{"formula": "intermetallic FePtAl2", "sg": "P4/mmm, tetragonal", "xc": "r2SCAN", "volume [A^3/atom]": 13.5}
{"formula": "La4AsTe2S", "sg": "P2/m, monoclinic", "xc": "r2SCAN+rVV10", "volume [A^3/atom]": 30.4}
{"formula": "cesium lithium vanadium fluoride Cs2LiVF6", "sg": "C2/m, monoclinic", "xc": "r2SCAN+U", "volume [A^3/atom]": 17.2}
{"formula": "potassium nickel fluoride K4NiF6", "sg": "R-3c, rhombohedral", "xc": "r2SCAN+U", "volume [A^3/atom]": 16.3}
{"formula": "radium calcium osmium oxide RaCaOsO6", "sg": "P312, trigonal", "xc": "r2SCAN", "volume [A^3/atom]": 17.2}
{"formula": "ScNiIrGa", "sg": "I-4m2", "xc": "r2SCAN", "volume [A^3/atom]": 14.4}
{"formula": "intermetallic Cu2Au2Sn", "sg": "P4/mbm, tetragonal", "xc": "r2SCAN", "volume [A^3/atom]": 16.4}
{"formula": "Mg8Ag2Sn", "sg": "Imm2", "xc": "r2SCAN", "volume [A^3/atom]": 21.2}
{"formula": "MgZr2Rh2", "sg": "Immm", "xc": "r2SCAN", "volume [A^3/atom]": 18.4}
{"formula": "cesium rubidium protactinium oxide Cs2RbPa2O7", "sg": "I4/mmm, tetragonal", "xc": "r2SCAN", "volume [A^3/atom]": 19.4}
{"formula": "intermetallic Yb3Ni", "sg": "Pnma, orthorhombic", "xc": "r2SCAN", "volume [A^3/atom]": 26.0}
{"formula": "Rb2Pb2PaS6", "sg": "C2/m", "xc": "r2SCAN+rVV10", "volume [A^3/atom]": 30.7}
{"formula": "francium radium chloride Fr6RaCl8", "sg": "Fm-3m, cubic", "xc": "r2SCAN+rVV10", "volume [A^3/atom]": 47.0}
{"formula": "calcium palladium copper arsenide CaPd2CuAs", "sg": "P4/nmm, tetragonal", "xc": "r2SCAN", "volume [A^3/atom]": 17.8}
{"formula": "Ti3Nb2Zn3", "sg": "Immm", "xc": "r2SCAN", "volume [A^3/atom]": 16.2}
{"formula": "Fr2MgFeC6N6", "sg": "Fm-3m, cubic", "xc": "r2SCAN", "volume [A^3/atom]": 17.6}
{"formula": "intermetallic Sc2Ni2Cu", "sg": "C2/c, monoclinic", "xc": "r2SCAN", "volume [A^3/atom]": 15.2}
{"formula": "rubidium cobalt silver hydride Rb3CoAg2H9", "sg": "R-3m, rhombohedral", "xc": "r2SCAN", "volume [A^3/atom]": 14.2}
{"formula": "CsTlW2O8", "sg": "P-3m1", "xc": "r2SCAN", "volume [A^3/atom]": 21.1}
{"formula": "K2NaThF8", "sg": "Pmmm", "xc": "r2SCAN", "volume [A^3/atom]": 16.3}
{"formula": "Cs4PmAc3S8", "sg": "R-3m", "xc": "r2SCAN+rVV10", "volume [A^3/atom]": 33.6}
{"formula": "cesium protactinium fluoride CsPaF6", "sg": "R-3, rhombohedral", "xc": "r2SCAN", "volume [A^3/atom]": 19.3}
{"formula": "C13H15N5O2S", "sg": "P-1, triclinic", "xc": "r2SCAN+rVV10", "volume [A^3/atom]": 9.5}
{"formula": "CdC4O4·2H2O", "sg": "P21/c, monoclinic", "xc": "r2SCAN+rVV10", "volume [A^3/atom]": 9.8, "observed": "volume 10.07 Å³/atom (291 K, diffraction)"}